Calculated properties

r2SCAN+rVV10 predicts that calomel (HgCl) has a calculated energy gap of 2.6 eV. Experimentally, it has a band gap of 3.5 eV.

hybrid DFT (HSE06) gives Mg₂GeSiO₆ (R3, no. 146) (+1% (0001) biaxial strain) a calculated energy gap of 6.3 eV.

DFT (PBEsol) predicts that a two-dimensional crystal of BiSbBr₆ has a calculated energy gap of 2.5 eV.

PBEsol+D3(BJ) gives GeSn₇ (P4̄3m, no. 215) (+1.6% uniaxial strain parallel to [110]) a calculated energy gap of 0.0 eV.

HSE06@PBE predicts that Al₃NO₃ (R3̄m, no. 166) (+2% uniaxial strain parallel to [0001]) has a calculated energy gap of 5.7 eV.

DFT (PBEsol) gives HfO₂ (P4₂/nmc, no. 137) (at p = 5 GPa) a calculated energy gap of 4.6 eV. In the lab, HfO2 (phase not stated) at ambient pressure shows a band gap of 5.8 eV (approximate value).

DFT (PBE) gives LiZr₂S₄ (C2/m, no. 12) a calculated energy gap of 0.0 eV.

hybrid DFT (HSE06) gives Cd₂SSe (P3m1, no. 156) (P3m1 configuration, 17% heteroatomic pairs) a calculated energy gap of 1.7 eV.

LDA (VWN) gives cubic double perovskite Ba₂MgWO₆ a calculated energy gap of 2.9 eV.

GW (G₀W₀@PBE) gives β-SiC a calculated energy gap of 2.2 eV. As measured, it has a band gap of 2.2 eV (3C, 298 K).

hybrid DFT (HSE06) gives CuInO₂ (P6₃/mmc, no. 194) a calculated energy gap of 1.9 eV.

BLYP predicts that In₅GaAlN₇ (R3m, no. 160) (-1.2% (0001) biaxial strain) (remark: doubtful: so small a gap may close between the k-points) has a calculated energy gap of 0.1 eV.

DFT (LDA) predicts that CsGeI3 (R3m) has a calculated energy gap of 0.4 eV. As measured, it has a band gap of 1.63 eV.

HSE06@PBE predicts that AgInI₂ (I4/mcm, no. 140) (-1% (110) biaxial strain) has a calculated energy gap of 1.2 eV.

DFT (PBE) gives Y₂HfTiO₇ (Cm, no. 8) (+1% (100) biaxial strain) a calculated energy gap of 4.2 eV.

GLLB-SC gives TiSiC₂ (R3m, no. 160) (-0.8% uniaxial strain parallel to [112̄0]) (remark: doubtful: the k-points may have missed a band edge, or a crossing of bands) a calculated energy gap of 2.2 eV.

WC predicts that LiInO₂ (I4₁/amd, no. 141) (+1.2% (001) biaxial strain) has a calculated energy gap of 1.8 eV. In experiments on unstrained LiInO2 (tetragonal, I41/amd), the band gap is 4.0 eV (powder, UV-vis diffuse reflectance).

hybrid DFT (HSE06) gives CdSeO₄ (Cmcm, no. 63) (using the MgSeO₄ cell parameters) a calculated energy gap of 4.1 eV.

HSE06@PBE gives tetragonal LaOF (-3.6% uniaxial strain parallel to [110]) a calculated energy gap of 6.8 eV.

PBE0 predicts that InGa₂P₃ (P3m1, no. 156) has a calculated energy gap of 2.4 eV.

DFT (PBEsol) gives InGa3O6 (Cm) (-1% biaxial strain in the (010) plane) a calculated energy gap of 1.9 eV. In the lab, (In0.25Ga0.75)2O3 (alloy) shows a band gap of 4.55 eV (film).

GW (G₀W₀@LDA) predicts that CsTlIBr (P4/mmm, no. 123) has a calculated energy gap of 4.4 eV.

hybrid DFT (HSE06) predicts that In₂GaNSb₂ (P3m1, no. 156) has a calculated energy gap of 0.0 eV.

DFT (PBE) predicts that a sheet of In2GaTe3 has a calculated energy gap of 1.6 eV.

DFT (PBEsol) gives Cu₂NiSn (Amm2, no. 38) (+1.2% uniaxial strain parallel to [010]) a calculated energy gap of 0.0 eV.

DFT (LDA) gives MgAl₂ZrO₆ (P4/mmm, no. 123) a calculated energy gap of 2.0 eV.

HSE06@PBE gives HgCd₃S₄ (Pm, no. 6) (at p = 4.5 GPa) a calculated energy gap of 1.8 eV.

HSEsol predicts that MoPtS₄ (P2/m, no. 10) has a calculated energy gap of 0.0 eV.

DFT (PBE) gives Al₂NP (P3m1, no. 156) ((0001) in-plane biaxial strain of +2.4%, no out-of-plane cell relaxation) a calculated energy gap of 0.0 eV.

PBE0@PBE predicts that a two-dimensional crystal of BiSbSe₃ has a calculated energy gap of 1.7 eV.

DFT (LDA) gives SnSi₄C₅ (R3m, no. 160) (+3% (0001) biaxial strain) a calculated energy gap of 1.2 eV.

DFT (PBE) predicts that CoNiGeSi (P2₁, no. 4) (-1.6% (001) biaxial strain) has a calculated energy gap of 0.0 eV.